Within HSE06@PBE, a 2D slab of Bi1 In1 Se2 Te1 [No. 160] (layer number N = 1) is found to have a calculated bandgap energy of 1.37 eV.

Within HSE06@PBE, a (111) thin film of calcium chloride (roughly 8 Å in thickness, outermost Cl sites occupied by Br) is found to have a calculated bandgap energy of 6.24 eV.

Within DFT-PBE, a sheet of α-MoO3 [Pnma] (1 layer) is found to have a calculated bandgap energy of 1.56 eV. In experiments on bulk MoO3 (Pnma), the optical gap is 3.05 eV (approximate).

A (110)-oriented surface of chalcopyrite lithium indium telluride (9.2 Å thick film) was studied in HSE06@PBE, where its calculated bandgap energy equals 2.38 eV. In the lab, bulk LiInTe2 (tetragonal, I-42d) shows a band gap of 1.5 eV (direct).

Within DFT-HSE06, In6Te5S [Cm] is found to have a calculated bandgap energy of 0.80 eV.

A (0001)-oriented surface of lithium bismuthide [No. 194] (8.5 Å thick film) was studied in DFT-PBEsol, where its calculated bandgap energy equals 0.93 eV. Experimentally, bulk Li3Bi (Fm-3m) has a band gap of 0.7 eV (thermal gap).

A (11-20) thin film of nickel selenide (roughly 10 Å in thickness, outermost Se sites occupied by Te) was studied in DFT-HSE06, where its calculated bandgap energy equals 0.00 eV.

The (0001) surface of beta-Ge3N4 [P63/m] (7.8 Å film) was studied in DFT-PBE, where its calculated bandgap energy equals 0.63 eV.

Within optB86b-vdW, Cl4 Mg1 Zn1 [No. 12] is found to have a calculated bandgap energy of 4.32 eV.

Within r2SCAN+D3(BJ), a 2D slab of Bi2 Sb2 Se1 Te5 [No. 12] (3-layer stack) is found to have a calculated bandgap energy of 0.50 eV.

A (001)-oriented surface of As1 Cd1 [No. 61] (4.1 Å thick film) was studied in DFT (LDA), where its calculated bandgap energy equals 1.17 eV.

Within DFT-r2SCAN, the (100) surface of Pb2SSe [P4/nmm] (8.6 Å film) is found to have a calculated bandgap energy of 1.43 eV. In the lab, bulk PbS0.5Se0.5 (alloy, Fm-3m) shows a band gap of 0.33 eV (300 K).

SiGe [C2/m] was studied in AM05, where its calculated bandgap energy equals 0.52 eV. In experiments on Si0.5Ge0.5 (alloy, amorphous), the optical gap is 1.43 eV (film, hydrogenated a-Si,Ge:H, about 50 at.% Ge, magnetron sputtered, Tauc plot).

Al1 Ga3 N4 [No. 215] was studied in WC, where its calculated bandgap energy equals 2.09 eV. Experiment gives Al1 Ga3 N4 (alloy, P63mc) a band gap of 3.95 eV (film, 106 nm, 300 K, spectroscopic ellipsometry).

Within PW91, a (11-20)-oriented surface of Ge1 Si1 Sn2 [No. 160] (6.4 Å layer with hydrogen surface passivation) is found to have a calculated bandgap energy of 1.08 eV.

Within PBE+D3(BJ), a (001)-oriented surface of tetragonal germania (7.3 Å thick film) is found to have a calculated bandgap energy of 0.43 eV. In experiments on bulk GeO2 (rutile, P42/mnm), the band gap is 4.68 eV (10 K, optical absorption).

A (010)-oriented surface of titanium dioxide [No. 62] (5.5 Å thick film) was studied in DFT-HSE06, where its calculated bandgap energy equals 5.20 eV. When bulk TiO2 (anatase, I41/amd) is measured, the band gap is 3.3 eV (approximate value).

W2S3Te [Pmc21] was studied in LDA+SOC, where its calculated bandgap energy equals 0.71 eV.

Within HSE06@PBE, Al1 As2 Ga4 In1 P4 [No. 8] is found to have a calculated bandgap energy of 1.99 eV.

Within DFT-r2SCAN, digallium pentatelluride [No. 87] is found to have a calculated bandgap energy of 1.04 eV. As measured, Ga2Te5 (I4/m) has a smallest direct gap of 1.36 eV (film, optical absorption corrected for scattering).

The (100) surface of PbSn4Se5 [I4/mmm] (6.3 Å film) was studied in DFT-PBE, where its calculated bandgap energy equals 0.00 eV.

Within HSE03, Ru2NbVO8 [Immm] is found to have a calculated bandgap energy of 0.00 eV.

Within HSE06@PBE, a (110)-oriented surface of aluminum antimonide (6.6 Å thick film) is found to have a calculated bandgap energy of 0.64 eV. In experiments on bulk AlSb (F-43m), the band gap is 1.65 eV (indirect).

orthorhombic barium indate was studied in HSE06@PBE, where its calculated bandgap energy equals 2.09 eV. As measured, it has an optical gap of 2.94 eV (at an unstated temperature, by diffuse reflectance spectroscopy, on a polycrystal).